Task: estimate the DFT-PBEsol result for barium scandium zirconium oxide (BaSc2ZrO6) in R32.
Answer: calculated lowest direct band-gap energy E_dir 3.026 eV

Q: What does HSE06@PBE give for barium aluminum zirconium oxide (BaAl2ZrO6) in I-42m?
A: The calculated lowest direct band-gap energy E_dir is 4.791 eV.

Q: What does GW (G0W0@PBE) give for SiSn in P63mc?
A: The calculated lowest direct band-gap energy E_dir is 0.575 eV.

Q: What does HSE06@PBE give for Ga2AlN3 in R3?
A: The calculated lowest direct band-gap energy E_dir is 3.682 eV.
In experiments on Ga2AlN3 (alloy, P63mc), the band gap is 4.09 eV (film, photoluminescence peak).

Task: estimate the HSE06@PBE result for HfF2I2 in Cmmm (-0.8% [100] uniaxial strain).
Answer: calculated lowest direct band-gap energy E_dir 2.893 eV

Task: estimate the DFT (LDA) result for InGa3Al2N6 in Cm.
Answer: calculated lowest direct band-gap energy E_dir 1.738 eV

Task: estimate the DFT (r2SCAN) result for calcium gallium arsenide (Ca5Ga2As6) in Pbam (under biaxial strain of +2.4% in the (100) plane).
Answer: calculated lowest direct band-gap energy E_dir 0.376 eV

Task: estimate the GW (G0W0@PBE) result for ordered Sc0.5In0.5N in P4/mmm (+2% [001] uniaxial strain).
Answer: calculated lowest direct band-gap energy E_dir 1.409 eV

Q: What does PBE0 give for AgAlSeS in I2_12_12_1?
A: The calculated lowest direct band-gap energy E_dir is 3.295 eV.

Q: What does HSE06@PBE give for ordered GaTe0.5Se0.5 in P-3m1 (under biaxial strain of +1% in the (0001) plane)?
A: The calculated lowest direct band-gap energy E_dir is 0.821 eV.
Experimentally, GaTe0.5Se0.5 (alloy, monoclinic, C2/m) has a band gap of 1.8 eV (nanostructure, photoluminescence).

Task: estimate the HSE06@PBE result for InAlPAs in Pmm2 (under biaxial strain of -1.5% in the (001) plane).
Answer: calculated lowest direct band-gap energy E_dir 1.852 eV

Q: What does DFT-PBE give for ZrSi5C6 in P3m1?
A: The calculated lowest direct band-gap energy E_dir is 1.014 eV.